First-principles data

We ran r2SCAN+D3 on cochromite (cobalt chromite) (remark: D3 may have made this false) and found that its formation energy per atom is -2.1 eV per atom. Measurements on it find a formation enthalpy of -1430 kJ/mol (298 K, thermochemical tables).
When monoclinic NaSbS2 [C2/c] is calculated with r2SCAN+rVV10, the formation energy per atom is -0.8 eV per atom.
We ran PBE on kesterite-type CZGSe and found that its formation energy per atom is -0.4 eV per atom.
When Na2CdGe2Se6 [Cc] is calculated with vdW-DF3-opt2, the formation energy per atom is -0.6 eV per atom.
We ran r2SCAN on cementite (iron carbide) [Pnma] and found that its formation energy per atom is 0.2 eV per atom. When it is measured, the formation enthalpy is 25.1 kJ/mol (298 K).
When Li3BO3 [P21/c] is calculated with RPBE, the formation energy per atom is -2.1 eV per atom.
When BiCu$_3$S$_3$ [P2$_1$2$_1$2$_1$] is calculated with LDA (remark: it relaxed far from the starting structure), the formation energy per atom is -0.3 eV per atom. When it is measured, the formation enthalpy is -209.9 kJ/mol (298 K, EMF).
When Ni$_2$NbSn [Fm-3m] is calculated with r2SCAN+D4, the formation energy per atom is -0.2 eV per atom.
When OsO$_4$ (osmium(VIII) oxide) [C2/c] (structure relaxed with r2SCAN+rVV10) is calculated with RPA, the formation energy per atom is -0.9 eV per atom. Measurements on OsO4 (C2/c) find a formation enthalpy of -93.6 kcal/mol, or -0.812 eV/atom (298 K).
When Ba$_2$YInTe$_5$ [Cmc2$_1$] is calculated with MS2, the formation energy per atom is -1.4 eV per atom.
When α-bismuth niobate is calculated with HSEsol, the formation energy per atom is -2.2 eV per atom.
We ran r2SCAN0 on Cs2Cd3Te4 [Ibam] and found that its formation energy per atom is -1.0 eV per atom.